1. orthorhombic TiCu2 (space group Cmcm): hybrid DFT (HSE06) mean atomic volume 13 Å^3/atom
2. rhombohedral H4PbNCl3 (space group R3): DFT-PBEsol mean atomic volume 19 Å^3/atom
3. monoclinic Ca4PI5 (space group C2/m): DFT-PBEsol lowest optical phonon frequency at Γ (imaginary shown as negative) 38.31 cm^-1, ⟨ε∞⟩ 4.734, n∞ (orientational average) 2.176
4. rhombohedral barium fluorotitanate (space group R-3m), +2.4% uniaxial strain along [11-20]: G0W0+BSE exciton binding energy (lowest direct state) 3.067 eV, lowest dipole-allowed exciton energy 6.220 eV, index of refraction n at a wavelength of 589 nm accounting for electron-hole attraction 1.604
5. rhombohedral NaLaTe2 (space group R-3m): DFT (r2SCAN) electron effective mass 0.52 m_0
6. monoclinic sulphuric acid (space group C2/c), at 1.5 GPa: DFT (LDA) mean atomic volume 9 Å^3/atom; vs measured: H2SO4 (C2/c) at ambient pressure: volume = 11.15 Å³/atom (diffraction)
7. orthorhombic InSbS3 (space group Pnma): SOGGA ΔHf -0.4 eV atom⁻¹
8. L12 TiPd3 (space group Pm-3m), +1% biaxial strain in the (001) plane: DFT-PBEsol (remark: without LO-TO splitting) highest optical phonon frequency at Γ 218 cm^-1
9. trigonal stannous sulfide (space group P3m1), +1.5% biaxial strain in the (0001) plane, other dimensions held: hybrid DFT (HSE06) theoretical smallest direct gap 1.722 eV; vs measured: unstrained SnS (alpha-SnS, orthorhombic Pnma): smallest direct gap = 1.39 eV (single crystal, 27 K, spectroscopic ellipsometry)
10. tetragonal CdSiN2 (space group I-42d): PET-OMAD-S+D3(BJ) (machine-learned potential) (remark: without LO-TO splitting) highest optical phonon frequency at Γ 900 cm^-1
11. rhombohedral GeSiC2 (space group R3m): PET-OMAD-S+D3(BJ) (machine-learned potential) lattice thermal conductivity (κxx + κyy + κzz)/3 at 300 K 194.8 W m⁻¹ K⁻¹, lattice thermal conductivity perpendicular to the c axis at 300 K 220.4 W m⁻¹ K⁻¹, lattice contribution to the c-axis thermal conductivity at 300 K 143.5 W m⁻¹ K⁻¹, κl,avg (300 K, no isotope scattering) 263.4 W m⁻¹ K⁻¹
12. hexagonal YZrIn (space group P63/mmc): DFT (r2SCAN) mean atomic volume 25 Å^3/atom